Computed values

Q: What does HSE06@PBE give for SiO2 [P6322] (+1.5% (11-20) biaxial strain)?
A: The calculated direct band gap is 7.219 eV.
Experiment gives unstrained SiO2 (P42/mnm) an optical gap of 8.75 eV (single crystal, 290 K, optical absorption threshold).